formula  symmetry  case  method  remark  result  measured
Ta3P4  Immm  -  DFT (PBEsol)  -  DOS within ~0.2 eV of EF 0.450 states/eV per atom  -
Sc2NAs  No. 166  -  DFT-LDA  -  DOS within ~0.2 eV of EF 0.280 states/eV per atom; average electron speed at the Fermi level 5.309 10⁵ m/s  -
PdFe5Mn2  No. 99  -  HSE06 hybrid DFT  -  magnetization M 2.71 μB per atom  -
ordered SnS0.5Te0.5  No. 38  -  HSE06 hybrid DFT  -  calculated smallest direct gap 0.747 eV; median optical transition energy 1.981 eV  -
MgTiN2  R-3m  -  DFT (PBEsol)  -  incompressibility 213 GPa  -
GaSbO4  No. 12  -  DFT (PBEsol)  doubtful  hole effective mass (harmonic mean over directions) 5.358 m0  -
K2Sc2O2TeS  Pmm2  on the lattice of K2Ga2O2TeS  r2SCAN+rVV10  -  DOS within ~0.2 eV of EF 0.222 states/eV per atom  -
LuNaTe2  No. 156  P3m1 site ordering, fraction of unlike pairs = 38%  PET-OMAD-S (machine-learned potential)  -  GH 10.86 GPa; E_VRH 28.93 GPa; highest phonon frequency at q = 0 for the cell used in the calculation 179.1 cm-1; ΔE vs. P63/mmc order 89.70 meV per atom; Poisson's ratio νH in the Hill approximation 0.332; longitudinal sound velocity vl (polycrystalline) 2.612 km/s  -
TiWBa2O6  No. 225  same cell size and shape as Sr2WTiO6  PBEsol+DMFT  -  largest lasting magnetic moment of any d shell in the paramagnetic regime 0.091 Bohr magnetons; maximum instantaneous local moment of a d shell 1.294 Bohr magnetons; effective mass enhancement 1.068  -
VInO4  No. 63  (001) biaxial strain, ε = +2%  DD-r2SCANH  -  calculated electronic band gap 5.96 eV  -
WCu7  Fm-3m  on the lattice of WCo7  rVV10  -  magnetization M 0.00 μB per atom  -
VAlO4  No. 63  -  mBJ  doubtful  hole effective mass (harmonic mean over directions) 1.786 m0  -
ordered In0.4Al0.6P  No. 160  biaxially strained by +2% in the (0001) plane, cell otherwise fixed  DFT (PBEsol)  -  hole effective mass (harmonic mean over directions) 0.280 m0; energy difference ΔE with respect to the unstrained lattice 9.975 meV per atom; ⟨σ∥⟩ (tension positive) 3.456 GPa  -
CuLuO3  No. 221  -  LDA (VWN)  -  DOS within ~0.2 eV of EF 0.201 states/eV per atom  -
YInTe2  No. 66  -  DFT (PBEsol)  -  formation energy -0.79 eV/atom  -
Rh3Cr  No. 221  (001) biaxial strain, ε = -2%  MACE-MPA-0 (machine-learned potential)  -  volume per atom 13.5 Å3/atom  -
PbPt7  No. 225  biaxially strained by +2% in the (110) plane, cell otherwise fixed  DFT (PBEsol)  -  energy difference ΔE with respect to the unstrained lattice 19.00 meV per atom; ⟨σ∥⟩ (tension positive) 9.140 GPa  -
Sc2AlSb  Cmcm  -  MACE-MPA-0 (machine-learned potential)  -  lowest zone-centre optic mode frequency (negative when imaginary) 55.19 cm-1  -
Sn2Ge3Se2Te3  No. 166  -  PET-OMat-S (machine-learned potential)  without LO-TO splitting  ω_max(Γ) 161 cm-1  -
TiCdO3  No. 140  -  r2SCAN meta-GGA  -  volume per atom 11.1 Å3/atom  TiCdO3 (Pna21): volume 11.03 Å³/atom (diffraction)
CuCo4Zr  No. 216  tetrahedral magnetic structure  BLYP  -  magnetization M 0.00 μB per atom  -
Ga2Ba2O5  No. 46  same cell size and shape as Ba2In2O5  mTASK  -  electron effective mass 0.26 m0  -
Co3Al3Ti2  No. 166  -  r2SCAN meta-GGA  -  volume per atom 13.1 Å3/atom  -
Rb3SiTe3  No. 12  -  DFT (PBEsol)  -  Rb-site bond distance averaged over the first neighbor shell 3.901 Å  -